Calculated properties

With PET-MAD-S 1.6 (machine-learned potential), we obtain for MgCdTe2 [P-4m2] a volume per atom of 34.4 Å³/atom. With DFT-r2SCAN, we obtain for LuAuGe [P63mc] (on the lattice of LaAuGe) a density of states within about 0.2 eV of the Fermi energy of 0.302 states/eV per atom. With DFT-PBEsol, we obtain for tetragonal VGeSi [I4mm, #107] (using the WGeSi cell parameters) an in-plane ρ0 × λ (⊥ c) of 11.46 10⁻¹⁶ Ω m² and a ρλ product along [001] of 14.94 10⁻¹⁶ Ω m². With DFT-PBEsol, we obtain for 2H-ZnSe (at p = 0.5 GPa) a softest optical mode frequency at q = 0 (negative if unstable) of 53.02 cm-1, a Tr(κL)/3 at room temperature of 16.54 W/mK, a κL perpendicular to c at room temperature of 16.21 W/mK, a κL along the c axis at room temperature of 17.20 W/mK and a mean phonon thermal conductivity κph at room temperature, excluding phonon-isotope scattering of 17.27 W/mK. In experiments on ZnSe (F-43m) at ambient pressure, the thermal conductivity is 18 W/(m K) (300 K, CVD material) and the thermal conductivity is 18 W/(m K) (polycrystal, CVD). In experiments on ZnSe (sphalerite, F-43m) at ambient pressure, the thermal conductivity is 19 W/(m K). Calculations on tetragonal ordered Sc0.5In0.5N [P4/mmm, #123] (at p = 6 GPa) with DFT-HSE06 yield a calculated min. direct gap of 2.155 eV. With PET-OMat-S (machine-learned potential), we obtain for cubic AgCuAl2 [Fm-3m, #225] a softest optical mode frequency at q = 0 (negative if unstable) of 85.79 cm-1. Calculations on cubic ordered Na1.25Li0.75Te [P-43m, #215] with DFT (LDA) yield a birefringence Δn (ne − no) of 0.000. Calculations on Nb6SnSb [Pm-3] with DFT-PBEsol yield a Debye characteristic temperature from elastic data of 347.4 K. Calculations on trigonal ZrSiC2 [P3m1, #156] with PET-MAD-S 1.6 (machine-learned potential) yield a single-crystal elastic constant C44 of 76.42 GPa, a ν (Hill average) of 0.287, a longitudinal wave speed cL in a polycrystal of 7.751 km/s, an isotropic aggregate VS of 4.233 km/s and a Debye characteristic temperature from elastic data of 591.1 K. With PET-OMat-S (machine-learned potential), we obtain for L10 AuCu [P4/mmm, #123] a volume per atom of 14.9 Å³/atom. Experimentally, AuCu (P4/mmm) has a volume of 14.39 Å³/atom (diffraction). With DFT-PBEsol, we obtain for tetragonal TiTaW2 [P4/mmm, #123] a density of states within about 0.2 eV of the Fermi energy of 1.192 states/eV per atom, an average Fermi velocity of 4.914 10⁵ m/s, a G_VRH of 66.40 GPa, an isotropic Young's modulus in the Voigt–Reuss–Hill (VRH) scheme of 181.9 GPa, a single-crystal elastic constant C11 of 324.6 GPa and a single-crystal elastic constant C12 of 181.3 GPa. Calculations on cubic HfPdSi [F-43m, #216] with PET-OMAD-S (machine-learned potential) yield a softest optical mode frequency at q = 0 (negative if unstable) of 196.9 cm-1, a Tr(κL)/3 at room temperature of 35.53 W/mK and a mean phonon thermal conductivity κph at room temperature, excluding phonon-isotope scattering of 36.94 W/mK. Calculations on orthorhombic VAlB [Cmcm, #63] with PET-OMAD-S (machine-learned potential) (remark: without LO-TO splitting) yield a highest-frequency Γ mode without LO–TO splitting of 848 cm-1. Calculations on cubic ordered Ba0.25Sr0.75Cl2 [Pm-3m, #221] with DFT-PBEsol yield an orientationally averaged effective hole mass (harmonic average) of 1.044 m0, a G_VRH of 14.10 GPa, an isotropic Young's modulus in the Voigt–Reuss–Hill (VRH) scheme of 37.53 GPa, a highest Gamma-point phonon wavenumber of the calculated cell of 207.7 cm-1, a SrCl2–BaCl2 mixing energy (Fm-3m endmembers as reference) of 5.461 meV/atom and a ν (Hill average) of 0.331. With DFT (LDA), we obtain for hexagonal Na3Sb [P6_3/mmc, #194] an orientationally averaged effective hole mass (harmonic average) of 0.199 m0. Calculations on hexagonal Au2AgSn [P-6m2, #187] with DFT-PBE yield a density of states within about 0.2 eV of the Fermi energy of 0.496 states/eV per atom and an average Fermi velocity of 7.561 10⁵ m/s. Calculations on hexagonal TiWCo6 [P-6m2, #187] with DFT-PBE yield a calculated bandgap energy of 0.00 eV. With PET-OMAD-S (machine-learned potential), we obtain for tetragonal InB3P4 [I-42m, #121] (remark: without LO-TO splitting) a highest-frequency Γ mode without LO–TO splitting of 731 cm-1. With DFT-PBEsol, we obtain for hcp Y [P63/mmc] (+1.5% biaxial strain in the (0001) plane) a lattice parameter a of 3.652 Å, a c of 5.550 Å, a crystallographic density Dx of 4.607 g/cc, an avg. NN distance rNN of 3.485 Å, a minimum first-shell coordination distance d_min of Y of 3.485 Å and a longest Y–X distance (X = first-shell neighbor) of 3.652 Å. Measurements on unstrained Y (P63/mmc) find a density of 4.46 g/cm³ (298 K, given as specific gravity). Measurements on unstrained Y (hcp, P63/mmc) find a = 3.65, c = 5.741 Å (298 K). Calculations on B2 CsI with AM05 yield a ν (Hill average) of 0.240, a longitudinal wave speed cL in a polycrystal of 2.185 km/s, an isotropic aggregate VS of 1.277 km/s and a Debye characteristic temperature from elastic data of 115.9 K. Experimentally, CsI (Pm-3m) has a Poisson's ratio of 0.268 (CsCl structure, polycrystal, 298 K, Voigt-Reuss-Hill average of single-crystal constants, from single-crystal elastic constants), a longitudinal speed of sound of 2.225 km/s (CsCl type, 286 K, Hill average from single-crystal constants, ultrasonic pulse), a transverse speed of sound of 1.267 km/s (CsCl structure, polycrystal, derived from elastic constants and density, VRH average) and a Debye temperature of 114 K (from elastic constants). With DFT-PBEsol, we obtain for Hf2Ge [I4/mcm] (at 9 GPa) a ρλ product along [001] of 10.46 10⁻¹⁶ Ω m². Calculations on orthorhombic IrSi with DFT-PBEsol yield a volume per atom of 14.0 Å³/atom. Measurements on IrSi (Pnma) find a volume of 13.99 Å³/atom (diffraction). With DFT-r2SCAN, we obtain for NiAs-type NiTe [P63/mmc] a phonon-limited basal-plane resistivity at room temperature of 22.22 μΩ cm, a 300 K lattice-scattering resistivity along c of 15.51 μΩ cm, a λep of 0.534 and an electron mean free path (EMFP) at room temperature of 5.279 nm. With DFT (LDA), we obtain for rock-salt CaSe an orientationally averaged effective hole mass (harmonic average) of 0.357 m0, a G_VRH of 37.58 GPa, an isotropic Young's modulus in the Voigt–Reuss–Hill (VRH) scheme of 92.50 GPa, a single-crystal elastic constant C11 of 132.7 GPa and a single-crystal elastic constant C12 of 19.49 GPa.